[PET-OMAD-S (machine-learned potential)] Ga7N3P3As (space group Imm2) (remark: without LO-TO splitting): ω_max(Γ) = 523 cm^-1
[DFT-r2SCAN] tantalum zirconium tungsten carbide TaZrW2C4 (space group P2/m): mass density = 12.88 g cm⁻³, ⟨dNN⟩ = 2.205 Å, lattice parameter a = 5.439 Å, length of lattice vector b = 3.159 Å, lattice parameter c = 5.478 Å, β (conventional cell) = 109.5 deg
[DFT (LDA)] ZnSb2O6 (space group C2/m), at 5 GPa: calculated bandgap = 0.91 eV; vs experimental value: ZnSb2O6 (P42/mnm): optical gap = 3.38 eV (the weak onset of a forbidden direct transition, at an unstated temperature, from a Tauc plot, on a single crystal)
[PET-OMAD-S+D3(BJ) (machine-learned potential)] Ca4Mg2As2BiSb (space group Cm): volume = 26.0 Å^3/atom
[MACE-MPA-0 (machine-learned potential)] Ba2In5Al3 (space group P-4m2), -1.5% biaxial strain in the (001) plane: volume = 27.7 Å^3/atom
[BEEF-vdW] Li2SnS2Se (space group Cmc21): E_form = -0.96 eV per atom
[DFT-PBEsol] intermetallic RuIn3 (space group P42/mnm), +3% biaxial strain in the (110) plane: volume = 23.0 Å^3/atom
[evGW0@r2SCAN] alpha-Bi2O3 (space group P21/c): calculated minimum vertical band gap = 3.599 eV; vs experimental value: Bi2O3 (β, tetragonal, P-421c): band gap = 2.58 eV
[SevenNet-0+D3(BJ) (machine-learned potential)] cadmium beryllium selenide Cd3Be2Se5 (space group Imm2): E_form = -0.60 eV per atom
[r2SCAN+D3(BJ)] C8H10P2 (space group P21/c) (remark: doubtful): harmonic average of the effective mass of holes over crystal directions = 3.549 m_e
[BEEF-vdW] Ge3SeTe2 (space group Pmmn), -2.4% uniaxial strain along [100]: volume = 27.5 Å^3/atom
[SCAN] intermetallic CsRbAgBi (space group Ama2): electron band mass = 0.20 m_e